{"formula": "Sc₃RhGa₂", "sg": "P4/mmm", "xc": "r2SCAN meta-GGA", "volume per atom [Å³/atom]": 18}
{"formula": "Zn5S4Te", "sg": "I-4", "xc": "Stillinger-Weber (force field)", "volume per atom [Å³/atom]": 22}
{"formula": "Ga₃AlPAs₃", "sg": "Amm2", "case": "under biaxial strain of +0.75% in the (001) plane", "xc": "r2SCAN meta-GGA", "volume per atom [Å³/atom]": 22}
{"formula": "In₃Al₂AsN₂P₂", "sg": "Cm", "xc": "SG4", "volume per atom [Å³/atom]": 19}
{"formula": "Ag₄TeS₇", "sg": "P1", "xc": "PET-OMat-S (machine-learned potential)", "volume per atom [Å³/atom]": 24}
{"formula": "YInGa₂N₄", "sg": "P3m1", "xc": "DFT (PBEsol)", "volume per atom [Å³/atom]": 14}
{"formula": "MoAlC", "sg": "P4/nmm", "xc": "r2SCAN meta-GGA", "volume per atom [Å³/atom]": 13}
{"formula": "Ag2VPO6", "sg": "C2/m", "case": "at 8 GPa", "xc": "MACE-MPA-0 (machine-learned potential)", "volume per atom [Å³/atom]": 12, "measured": "Ag2VPO6 (C2/m) at ambient pressure: volume = 12.33 Å³/atom (diffraction)"}
{"formula": "ScHf2B6", "sg": "P6/mmm", "xc": "WC", "volume per atom [Å³/atom]": 10}
{"formula": "LaCuO₂", "sg": "P6₃/mmc", "case": "under biaxial strain of -0.5% in the (0001) plane", "xc": "PET-MAD-S 1.6 (machine-learned potential)", "volume per atom [Å³/atom]": 18, "measured": "unstrained LaCuO2 (R-3m): volume = 18.10 Å³/atom (diffraction)"}
{"formula": "wurtzite AlP", "sg": "P63mc", "xc": "DFT (PBEsol)", "volume per atom [Å³/atom]": 20}
{"formula": "KPd₂H", "sg": "Fd-3m", "xc": "optB88-vdW", "volume per atom [Å³/atom]": 18}